First-principles data

LiMn2F6 (C2/c); DFT-r2SCAN; crystal density: 3.80 g/cm^3; E_coh: 4.43 eV per atom
CoInCl₃ (Pnma, No. 62); r2SCAN+U; magnetization M: 0.00 μB/atom
K₃FeCl₅ (C2/c, No. 15); r2SCAN+U+rVV10; formation energy from the elements: -1.86 eV per atom
Mn₃RhIr₄ (Cmmm, No. 65); DFT-r2SCAN; volume per atom: 13.7 Å^3/atom
Mn₂V₃O₈ (Cm, No. 8); r2SCAN+U; computed band gap: 0.77 eV
Sr₂ScSbO₆ (C2/m, No. 12); DFT-HSE06; magnetization M: 0.00 μB/atom
ThTe₂I₂ (C2/m, No. 12); r2SCAN+D4; formation energy from the elements: -1.18 eV per atom
Co3O4 (Fd-3m); r2SCAN+U; shear modulus: 88.8 GPa; Young's modulus of elasticity: 235 GPa; vs experiment: shear modulus = 83.7 GPa (polycrystal, 295 K, resonant ultrasound spectroscopy), Young's modulus = 219 GPa (polycrystal, 295 K, resonant ultrasound spectroscopy)